{"formula": "BiSbI₆", "sg": "R3, No. 146", "case": "nanosheet, 3 ML", "xc": "PBE+D3(BJ)", "remark": "doubtful", "orientationally averaged effective hole mass (harmonic average) [m_e]": 1.838}
{"formula": "LaCuOSe", "sg": "P4/nmm", "xc": "DFT (r2SCAN)", "unit-cell parameter a [Å]": 4.054, "cell length c [Å]": 8.816, "density ρ [g/cm^3]": 6.816, "mean nearest-neighbour (NN) spacing [Å]": 2.441, "shortest interatomic contact [Å]": 2.374, "experiment": "a = 4.067, c = 8.801 Å"}
{"formula": "body-centered cubic Li", "case": "Hf_{Li}, 1 out of 54", "xc": "DFT (LDA)", "electronic density of states near the Fermi level (within about 0.4 eV) [states/eV per atom]": 0.543}
{"formula": "GaAl₃N₃P", "sg": "P3m1, No. 156", "case": "P_{Al}⁰ (next to 1 N), supercell size: 32 atoms", "xc": "DFT-PBE", "remark": "doubtful: a reported test of magnetic order or of stability may not show what is said of it", "maximum host-atom displacement [Å]": 0.796}
{"formula": "YBi2SbS6", "sg": "Cm", "case": "sheet, 2 layers", "xc": "vdW-DF-cx", "cleavage energy Ecl [J/m2]": 0.34}
{"formula": "Mn₃Fe₃SbP₂", "sg": "P6̄, No. 174", "xc": "DFT (r2SCAN)", "density ρ [g/cm^3]": 7.470, "mean nearest-neighbour (NN) spacing [Å]": 2.356, "unit-cell parameter a [Å]": 6.376, "cell length c [Å]": 3.259, "mean P–neighbor distance (9 nearest neighbors) [Å]": 2.375, "mean Sb–neighbor distance (9 nearest neighbors) [Å]": 2.640}
{"formula": "In4Al2P3As3", "sg": "Cm", "xc": "HSE03", "calculated electronic band gap [eV]": 1.01}
{"formula": "SbNbN₂Cl₂", "sg": "R3m, No. 160", "case": "nanosheet, 1-layer-thick film", "xc": "PBE+D3(BJ)", "formation enthalpy [eV atom⁻¹]": -0.61}
{"formula": "HfTi₂Si₃C₆", "sg": "P31m, No. 157", "case": "V_{Ti}⁰, pure-element reservoirs, 36-atom supercell", "xc": "DFT-PBEsol", "remark": "doubtful: it includes the strain energy of another functional's geometry", "formation energy [eV]": 7.68}
{"formula": "α-SnSe", "sg": "Pnma, No. 62", "case": "nanosheet, 3 ML", "xc": "DFT-PBE", "E_vac − E_CBM [eV]": 3.52, "experiment": "SnSe (orthorhombic (GeS-type, Pnma)): electron affinity 4.03 eV ((100) face, photoemission plus optical absorption)"}
{"formula": "CrTaO₄", "sg": "Cmmm, No. 65", "case": "(010) facet, 6.6 Å slab", "xc": "PET-OMat-S (machine-learned potential)", "surface energy per unit area [J/m2]": 0.51}
{"formula": "β-Si₃N₄", "case": "(0001) facet, 5.9 Å slab", "xc": "DFT-PBEsol", "remark": "doubtful: it includes the strain energy of another functional's geometry", "surface energy per unit area [J/m2]": 2.76, "experiment": "Si3N4 (phase not stated): mean surface energy 1.8 J/m² (clean powder surface)"}